Au (Fm-3m) by PBE+rVV10L -> V/N 18 Å³ per atom [lab value: volume = 16.96 Å³/atom (diffraction)]
Hf2ZrSe4Te2 (C2/m), +4.5% biaxial strain in the (100) plane by PBE+D3(BJ) -> V/N 28 Å³ per atom
cubic cesium tin iodide by AM05 -> K_0 16 GPa
monoclinic ordered Mg₀.₂Cd₀.₆Zn₀.₂Te (Cm, #8), -1% equibiaxial strain in (001) by GGA-PBEsol -> harmonic average of the effective mass of holes over crystal directions 0.209 m₀, elastic strain energy 1.227 meV per atom, mean in-plane stress σ_∥ (positive = tensile) -0.548 GPa
trigonal ordered Mg₀.₅Zn₀.₅Te (P3m1, #156) by PET-OMat-S (machine-learned potential) -> V/N 32 Å³ per atom
Fe3Co8Si5 (Pm-3m) by GGA-PBE -> magnetic moment per atom 1.1 μB/atom
rhombohedral ordered GaP₀.₆As₀.₄ (R3m, #160), -4.5% strain along the [11̄00] axis, no transverse cell relaxation by GGA-PBE -> harmonic average of the effective mass of holes over crystal directions 0.175 m₀, elastic strain energy 21.27 meV per atom, uniaxial stress (+ tensile, − compressive) -6.913 GPa
monoclinic Fe₃PtNi₂ (C2/m, #12), +3% equibiaxial strain in (001) by GGA-PBE -> V/N 13 Å³ per atom
AlGa₅Se₆, 2D form, under an in-plane biaxial strain of +0.75% by GGA-PBE -> elastic strain energy 0.633 meV per atom, average in-plane stress σ_2D (+ tensile, − compressive) 0.617 N/m
monoclinic TiSn₂PtS₈ (P2/m, #10), -2.25% strain along the [100] axis, no transverse cell relaxation by DFT-LDA -> density of states N(E) averaged over approximately E_F ± 0.4 eV 0.185 states/eV per atom
monoclinic ordered Hf₀.₂₅Zr₀.₅Ti₀.₂₅O₂ (P2, #3), +1.5% shear, axes [010] and [001] by PBEsol+U -> elastic strain energy 0.420 meV per atom, shear stress 0.657 GPa
rhombohedral Co₃NiSi₈ (R3̄m, #166) by GGA-PBE -> V/N 13 Å³ per atom
rhombohedral Na₄CrPtF₁₂ (R3̄m, #166) by GGA-PBE -> V/N 14 Å³ per atom
rhombohedral ordered Cd₀.₅Hg₀.₅S (R3m, #160) by GGA-PBE -> elastic constant C44 14.24 GPa, Hill-averaged Poisson ratio 0.356, longitudinal sound velocity v_l (polycrystalline) 3.553 km s⁻¹, v_t (polycrystal) 1.679 km s⁻¹, Debye characteristic temperature from elastic data 188.5 K
trigonal Pb₂MgF₆ (P3̄m1, #164) by HSE06@PBE -> calculated lowest direct bandgap 6.108 eV
orthorhombic NiSn₄ (Ccce, #68) by r²SCAN (remark: doubtful) -> density of states N(E) averaged over approximately E_F ± 0.2 eV 0.359 states/eV per atom
orthorhombic sodium peroxide (NaO) (Immm, #71) by GGA-PBE -> conduction-band effective mass 0.77 m₀
trigonal HfSSe (P3m1, #156), +1.5% equibiaxial strain in (0001) by PBE0 -> calculated lowest direct bandgap 3.059 eV
KF (Fm-3m) by GW (G0W0@PBEsol) -> calculated bandgap energy 9.9 eV [lab value: band gap = 11.0 eV]
hexagonal Ba₂Sr₂Ni₃F₁₄ (P6̄2m, #189) by r²SCAN -> largest single-site spin moment (m_max) 1.760 μB
Co3Pt2Mn2 (I4/mmm) by GGA-PBE -> E_f 0.0 eV atom⁻¹
tetragonal ordered KI₀.₅Br₀.₅ (P4/mmm, #123) by r2SCAN+D4 -> G_VRH 8.46 GPa, isotropic Young's modulus in the Voigt–Reuss–Hill (VRH) scheme 21.80 GPa, elastic constant C11 42.57 GPa, elastic constant C12 4.35 GPa, elastic constant C13 4.84 GPa
monoclinic ordered Sn₀.₂Ge₀.₈Se₀.₂Te₀.₈ (Cm, #8), +1% equibiaxial strain in (010) by GGA-PBEsol (remark: doubtful: the gap is so narrow that the bands may be inverted) -> harmonic average of the effective mass of holes over crystal directions 0.096 m₀
rhombohedral ordered NaTa₀.₅Nb₀.₅O₃ (R3, #146) by SevenNet-l3i5+D3(BJ) (machine-learned potential) -> V/N 12 Å³ per atom
CaPbNb2O6 (P4/mmm) by MACE-MPA-0 (machine-learned potential) -> K_0 172 GPa
rhombohedral ordered Hf₀.₄Zr₀.₆O₂ (R3̄m, #166) by SevenNet-l3i5 (machine-learned potential) -> V/N 11 Å³ per atom
SnWO5 (I4mm) by GLLB-SC -> calculated lowest direct bandgap 4.501 eV
trigonal Ga₅AlAs₅Sb (P3m1, #156) by GGA-PBEsol (remark: doubtful) -> elastic constant C44 30.41 GPa, Hill-averaged Poisson ratio 0.311, estimated Vickers hardness (empirical correlation) 4.249 GPa, longitudinal sound velocity v_l (polycrystalline) 4.489 km s⁻¹, v_t (polycrystal) 2.349 km s⁻¹, Debye characteristic temperature from elastic data 272.5 K
tetragonal Pb₃S₂Se (I4/mmm, #139), uniaxially strained by +1% along [001] by GGA-PBE -> calculated bandgap energy 0.4 eV
trigonal Sn₆S₅Se (P3̄m1, #164) by PET-OMAD-S (machine-learned potential) -> lowest optical-branch frequency at the BZ center (negative for an imaginary mode) 31.22 cm^-1
Ag2CdMnCl6 (R3) by GGA-PBEsol -> conduction-band effective mass 0.29 m₀
Ge2SbAsTe5 (P3m1), -0.75% biaxial strain in the (0001) plane by HSE06@PBE (remark: doubtful: the step to a band edge, which was taken from another method's bands, may not hold here) -> calculated lowest direct bandgap 0.437 eV